B7O9F3 in R3 by GGA-PBE -> volume per atom 27 Å3/atom
NaAsSe2 in Cc by HSE -> theoretical min. direct gap 1.95 eV [measured: NaAsSe2 (Pc): band gap = 1.75 eV (powder, optical absorption edge)]